Q: What does HSE06+D3 give for SrHfO3 (Pnma)?
A: The E_f is -3.57 eV atom⁻¹.
In the lab, it shows a formation enthalpy of -426.26 kcal/mol, or -3.6969 eV/atom (298 K).

Task: estimate the vdW-DF2 result for Cr2SiO4 (Fddd).
Answer: Cr spin magnetic moment m_s 2.69 Bohr magnetons

Q: What does DFT-HSE06 give for scheelite-type SrMoO₄ (I4₁/a)?
A: The clamped-ion dielectric permittivity ε(∞) is 3.27.

Task: estimate the PBE0 result for sulvanite Cu3VS4 (P-43m) (remark: without LO-TO splitting).
Answer: highest optical phonon frequency at Γ 465 1/cm

Task: estimate the r2SCAN0 result for Pd.
Answer: average volume per atom 14.8 Å³/atom
In the lab, it shows a volume of 14.71 Å³/atom (diffraction).

Task: estimate the rVV10 result for tetragonal CoGa₃ (P4₂/mnm).
Answer: average volume per atom 16.3 Å³/atom
In the lab, it shows a volume of 15.33 Å³/atom (diffraction).

Q: What does r2SCAN+rVV10 give for ZnO?
A: The atomisation energy per atom is 3.93 eV atom⁻¹.
Experiment gives it a cohesive energy of 728.18 kJ/mol, or 3.7735 eV per atom (atomisation enthalpy at 298 K).

Task: estimate the rev-vdW-DF2 result for Fe2CoGa (F-43m).
Answer: E_f -0.14 eV atom⁻¹